Formula, Space group, System, Theory, K0 [GPa], expt.
Ag2PbS3, "Cc, #9", -, PET-OMat-S (machine-learned potential), 47, -
Se2O, C2, -, r2SCAN+D3(BJ), 22, -
Ti3Mo5, P4/mmm, on the lattice of Ti3Co5, PET-OMat-S (machine-learned potential), 455, -
PtNiAl2, P4/mmm, -, r²SCAN, 189, -
Ag7Sn, Fmmm, -, PET-OMAD-S (machine-learned potential), 101, -
Au7Cu, "Fmmm, #69", -, PBEsol, 173, -
CdBe4S2Se3, I-4m2, -, PET-OMat-S (machine-learned potential), 72, -
CrHfTi, "Imma, #74", -, PBEsol, 146, -
O4PbW, "P213, #198", -, PET-OMat-S (machine-learned potential), 27, "O4PbW (I41/a): bulk modulus = 64 GPa (single crystal, high-pressure single-crystal X-ray diffraction)"
LaO6Sc3, "R-3, #148", -, MACE-MPA-0 (machine-learned potential), 119, -
Al2Co5Fe, "I4/mmm, #139", -, MACE-MPA-0 (machine-learned potential), 189, -
N3Ti4, "Cmmm, #65", -, PET-MAD-S 1.6 (machine-learned potential), 213, -